{"formula": "K3RhO4", "sg": "I4/mmm", "xc": "PBEsol", "cell volume per atom [Å3/atom]": 17.1}
{"formula": "orthorhombic calcium zirconate", "xc": "r²SCAN", "cell volume per atom [Å3/atom]": 13.0, "measured": "volume 12.87 Å³/atom (diffraction)"}
{"formula": "rhombohedral Al5GaInP7", "sg": "#160", "case": "-1% biaxial strain in the (0001) plane", "xc": "revPBE0", "cell volume per atom [Å3/atom]": 21.1}
{"formula": "trigonal V2SnHf2Te10", "sg": "#164", "xc": "rVV10", "cell volume per atom [Å3/atom]": 30.0}
{"formula": "CrRu3", "sg": "Pm-3m", "case": "+1.6% uniaxial strain along [001]", "xc": "vdW-DF-cx", "cell volume per atom [Å3/atom]": 13.2}
{"formula": "monoclinic SnAu6Sr2", "sg": "#12", "xc": "PET-OMat-S (machine-learned potential)", "cell volume per atom [Å3/atom]": 23.7}
{"formula": "K2HfTaO6", "sg": "I4/mmm", "xc": "PET-OMAD-S (machine-learned potential)", "cell volume per atom [Å3/atom]": 13.4}
{"formula": "monoclinic SrSb4", "sg": "#14", "xc": "r²SCAN", "cell volume per atom [Å3/atom]": 40.0}
{"formula": "tetragonal PbLu", "sg": "#141", "xc": "PET-OMat-S (machine-learned potential)", "cell volume per atom [Å3/atom]": 27.1}
{"formula": "monoclinic CdAl7Ir2Sr2", "sg": "#10", "xc": "PET-MAD-S 1.6 (machine-learned potential)", "cell volume per atom [Å3/atom]": 20.6}
{"formula": "tetragonal AgIr3Ti8", "sg": "#123", "xc": "LDA", "cell volume per atom [Å3/atom]": 15.0}
{"formula": "Ba2CuAg3O4", "sg": "C2/m", "xc": "r²SCAN", "cell volume per atom [Å3/atom]": 18.0}